Computed values

With hybrid DFT (HSE06), we obtain for InAlAs2 (Pmc2_1) a calculated band gap of 1.62 eV. Calculations on a two-dimensional (2D) nanosheet of CuI (bilayer, parallel stacking, I over I) with revPBE+D3(BJ) yield a calculated band gap of 1.91 eV. Calculations on TiMoSiGe (P3m1) (1 + 1 superlattice) with DFT (LDA) yield a calculated band gap of 0.00 eV. With DFT (PBE), we obtain for CdZnSeS (Pmm2) (superlattice, 3/3 stacking) a calculated band gap of 0.89 eV. In experiments on Cd0.5Zn0.5S0.5Se0.5 (wurtzite, P63mc), the band gap is 2.45 eV (film, 300 K, optical transmission). With WC, we obtain for InGaSb2 (P3m1) a calculated band gap of 0.00 eV. Experimentally, Ga0.5In0.5Sb (alloy, F-43m) has a band gap of 0.34 eV. Calculations on TiMoC (P3m1) with DFT (PBEsol) yield a calculated band gap of 0.00 eV. With DFT (r2SCAN), we obtain for LaScAl2O6 (P4/mmm) (superlattice, 2/2 stacking) a calculated band gap of 2.10 eV. With DFT (PBEsol), we obtain for a two-dimensional (2D) nanosheet of PbCl2 (parallel-stacked bilayer, Cl on top of Pb) a calculated band gap of 2.96 eV. Calculations on Cu4CoNiSn2 (Amm2) (superlattice, 1/1 stacking) with DFT (PBE) yield a calculated band gap of 0.00 eV. Calculations on YScIn (P3m1) (superlattice, 4/4 stacking) with DFT (PBE) yield a calculated band gap of 0.00 eV. With DFT (LDA), we obtain for a two-dimensional (2D) nanosheet of Ga2SeS a calculated band gap of 2.33 eV. Calculations on a two-dimensional (2D) nanosheet of WSSe (parallel-stacked bilayer, Se on top of W) with DFT (PBE) yield a calculated band gap of 0.96 eV. Calculations on a two-dimensional (2D) nanosheet of SnS2 (bilayer, 180° twist, S on top of S) with HSE06+D3(BJ) yield a calculated band gap of 2.31 eV. With DFT (r2SCAN), we obtain for TiNbTa2Si8 (C222) (superlattice, 2/2 stacking) a calculated band gap of 0.00 eV. With TPSS, we obtain for ScGaAlN3 (I4mm) a calculated band gap of 0.83 eV. Calculations on FeRuSiP (Pm) (superlattice, 1/1 stacking) with DFT (PBEsol) yield a calculated band gap of 0.00 eV. With GFN1-xTB (tight binding), we obtain for WMoSe4 (P-6m2) a calculated band gap of 1.10 eV. When Mo0.5W0.5Se2 (monolayer, P63/mmc) is measured, the optical gap is 1.57 eV (monolayer, 300 K, photoluminescence). With HSE06@PBE, we obtain for La2Br3Cl3 (P-3) (superlattice, 2/2 stacking) a calculated band gap of 5.87 eV. Calculations on H2CaCdO2Cl2 (P3m1) (superlattice, 1/1 stacking) with GW (G0W0 from PBE) yield a calculated band gap of 5.26 eV. Calculations on BaZnNF (P4/nmm) with HSE06@PBE yield a calculated band gap of 2.56 eV. With DFT (PBE), we obtain for HfTiCN (C2/m) (superlattice, 1/1 stacking) a calculated band gap of 0.00 eV. With hybrid DFT (HSE06), we obtain for SnGeSi6 (P3m1) (superlattice, 1/1 stacking) (remark: doubtful: the step to a band edge, which was taken from another method's bands, may not hold here) a calculated band gap of 0.41 eV. Calculations on Pb3CdTe2Se2 (Cm) (1 + 1 superlattice) with GLLB-SC yield a calculated band gap of 1.19 eV. Calculations on a two-dimensional (2D) nanosheet of GeBiSbS4 (bilayer, parallel stacking, S over S) with DFT (LDA) yield a calculated band gap of 0.00 eV. Calculations on Hf3Zr3AlSn (R-3) (2 + 2 superlattice) with DFT (r2SCAN) yield a calculated band gap of 0.00 eV. With PBE+D3(BJ), we obtain for a two-dimensional (2D) nanosheet of GaTe a calculated band gap of 1.53 eV. With r²SCAN+rVV10, we obtain for a two-dimensional (2D) nanosheet of TaS2 (bilayer, parallel stacking, S over S) a calculated band gap of 0.00 eV. Calculations on In3GaAl2Sb6 (P-4m2) with DFT (PBEsol) yield a calculated band gap of 0.19 eV. Calculations on perovskite BaSnO3 with HSE03 yield a calculated band gap of 2.37 eV. In the lab, BaSnO3 (Pm-3m) shows a band gap of 3.1 eV (perovskite). With DFT (LDA), we obtain for TiSeS (P3m1) (3 + 3 superlattice) a calculated band gap of 0.00 eV. Calculations on cubic SrTiO3 (Pm-3m) with B3LYP yield a calculated band gap of 3.59 eV. Experimentally, it has a band gap of 3.2 eV (cubic perovskite). With BLYP, we obtain for Mg2Pt2TlHgSi2 (P3m1) (superlattice, 1/1 stacking) a calculated band gap of 0.00 eV.